First-principles data

According to TPSS, ordered AlP0.5As0.5 (R3m) has a calculated smallest direct gap of 2.331 eV.
Experimentally, W0.5Mo0.5SSe (alloy, P63/mmc) has an optical gap of 1.74 eV (nanostructure, UV-Vis absorbance). At the LDA level, a 2D sheet of ordered W0.5Mo0.5SSe (Cm) (3 layers) shows a calculated smallest direct gap of 1.428 eV.
In experiments on bulk NaCl (Fm-3m), the band gap is 9.1 eV. According to LAK, the (110) surface of rock-salt NaCl (Fm-3m) (7.9 Å film) has a calculated smallest direct gap of 5.126 eV.
At the HSE06@PBE level, a 2D sheet of Sb6SSe4Te4 (Cm) (1 layer) shows a calculated smallest direct gap of 1.310 eV.
According to LDA, Zr3Se2S4 (P-1) has a calculated smallest direct gap of 1.070 eV.
According to HSE06@PBE, the (001) surface of Na4ZnCdS4 (I222) (10.9 Å film) has a calculated smallest direct gap of 3.141 eV.
Measurements on bulk SnSe2 (CdI2 type, P-3m1) find a smallest direct gap of 1.97 eV (single crystal, 77 K, allowed direct transitions, optical absorption edge). According to HSE06@PBE, a 2D sheet of CdI2-type tin diselenide (5 layers) has a calculated smallest direct gap of 1.413 eV.
According to HSE06@PBE, the (10-10) surface of 2H-Si0.5Ge0.5 (16.9 Å film, hydrogen-capped) has a calculated smallest direct gap of 1.248 eV.
At the HSE06@PBE level, the (001) surface of lutetium niobate (P2/c) (7.8 Å film) shows a calculated smallest direct gap of 5.577 eV.
According to GGA-PBEsol, the (11-20) surface of H2Cd2O2BrCl (P3m1) (3.7 Å film) has a calculated smallest direct gap of 3.357 eV.
According to HSEsol, ordered Sc0.5In0.5N (P3m1) has a calculated smallest direct gap of 2.460 eV.
At the GGA-PBEsol level, the (100) surface of In3PAsSb (Imm2) (10.9 Å film) shows a calculated smallest direct gap of 0.506 eV.
According to HSE06@PBE, the (010) surface of Sr3As4 (Fdd2) (8.9 Å film) has a calculated smallest direct gap of 1.365 eV.
Experimentally, InTe (P63/mmc) has a band gap of 2.1 eV (film, 1 layer, scanning tunnelling spectroscopy). At the HSE06@PBE level, a 2D sheet of indium monotelluride (P6_3/mmc) (3 layers) shows a calculated smallest direct gap of 1.300 eV.
Experimentally, BN (hexagonal layered, P63/mmc) has a smallest direct gap of 6.36 eV (film, 300 K, photocurrent excitation spectroscopy). At the HSE06@PBE level, the (11-20) surface of wurtzite boron nitride (6.4 Å film) shows a calculated smallest direct gap of 5.522 eV.
At the GGA-PBEsol level, the (100) surface of cristobalite-type boron arsenate (9.0 Å film) shows a calculated smallest direct gap of 3.115 eV.
Measurements on bulk PbS0.5Se0.5 (alloy, Fm-3m) find a band gap of 0.33 eV (300 K). According to GGA-PBEsol, the (11-20) surface of Pb2SSe (P3m1) (5.0 Å film) has a calculated smallest direct gap of 1.772 eV.
At the HSE06 level, LiSbTe2 (R-3m) shows a calculated smallest direct gap of 1.063 eV.
Measurements on bulk AgGaS2 (I-42d) find a band gap of 2.73 eV. At the GGA-PBEsol level, the (110) surface of chalcopyrite AgGaS2 (I-42d) (8.0 Å film) shows a calculated smallest direct gap of 1.710 eV.
At the PBEsol+D3(BJ) level, In2GaAl3P3As3 (Cm) shows a calculated smallest direct gap of 1.256 eV.
At the HSE06@PBE level, the (010) surface of gallium niobate (Cmmm) (13.4 Å film) shows a calculated smallest direct gap of 3.829 eV.
At the HSE06@PBE level, In2AlSb3 (I-4m2) shows a calculated smallest direct gap of 0.771 eV.
As measured, bulk Al2O3 (R-3c) has a band gap of 8.8 eV. According to GGA-PBEsol, the (100) surface of theta-Al2O3 (C2/m) (11.6 Å film) has a calculated smallest direct gap of 4.312 eV.
Experimentally, bulk Ga2O3 (α (corundum), R-3c) has a smallest direct gap of 5.3 eV. According to HSE06@PBE, the (0001) surface of alpha-gallium oxide (R-3c) (6.7 Å film) has a calculated smallest direct gap of 4.941 eV.
At the GGA-PBE level, the (100) surface of In2GaSb2As (Imm2) (8.8 Å film) shows a calculated smallest direct gap of 0.866 eV.
At the HSE06@PBE level, PdPtSe2S2 (P-1) shows a calculated smallest direct gap of 1.474 eV.
According to HSE06, a 2D sheet of GeSb2Se4 (R3m) (1 layer) has a calculated smallest direct gap of 0.628 eV.
Experimentally, BP (F-43m) has a smallest direct gap of 4.25 eV (film, photo- and electroreflectance). According to HSE06@PBE, the (10-10) surface of wurtzite BP (P63mc) (13.8 Å film) has a calculated smallest direct gap of 2.204 eV.
According to HSE06@PBE, the (11-20) surface of Al2CS (R3m) (8.7 Å film) has a calculated smallest direct gap of 1.608 eV.
At the r²SCAN level, the (100) surface of Si3GeSn2 (Imm2) (8.2 Å film, hydrogen-capped) shows a calculated smallest direct gap of 0.833 eV.
In experiments on CdS (P63mc), the band gap is 2.53 eV (298 K). According to PBE0@PBE, wurtzite CdS (P63mc) has a calculated smallest direct gap of 2.849 eV.
When bulk C (diamond, Fd-3m) is measured, the smallest direct gap is 7.3 eV (298 K). At the HSEsol level, the (0001) surface of 4H diamond (C) (P63/mmc) (16.5 Å film, hydrogen-capped) shows a calculated smallest direct gap of 3.116 eV.